Computed values

Compound, Space group, Case, Method, Result, experimental value
MoSeTe, P-6m2, -, HSE06@PBE, computed smallest direct gap 1.095 eV, -
Sn2HfTiO6, #225, at the lattice parameters of Pb2HfTiO6, AM05, computed electronic band gap 1.77 eV, -
Ru5Rh, #25, "ε_biax = +2% in the (001) plane, all other strains zero", DFT (PBE), mean nearest-neighbour (NN) spacing 2.686 Å; shortest Ru–X distance (X in the first shell) 2.670 Å; d_max from Ru to its first coordination shell 2.777 Å, -
IrCu, #123, at the lattice parameters of AlCu, DFT (PBE), mean nearest-neighbour (NN) spacing 2.611 Å; average Ir-site bond length (12 nearest neighbors) 2.695 Å, -
Sb3N5, #63, uniaxially strained by -1.2% along [001], DFT (PBEsol), d_max from N to its first coordination shell 2.270 Å; ⟨ε⊥⟩ 0.317 %, -
GeO2, I41/amd, -, PBE+D3, V/N 10.7 Å3/atom, GeO2 (P42/mnm): volume = 9.26 Å³/atom (diffraction)
GdScS3, #62, -, PBE+U, enthalpy of formation -2.28 eV/atom, -
SrTiO3, Amm2, at 1.5 GPa, GW (G0W0@PBE), computed electronic band gap 3.36 eV, "SrTiO3 (cubic perovskite, Pm-3m) at ambient pressure: band gap = 3.2 eV"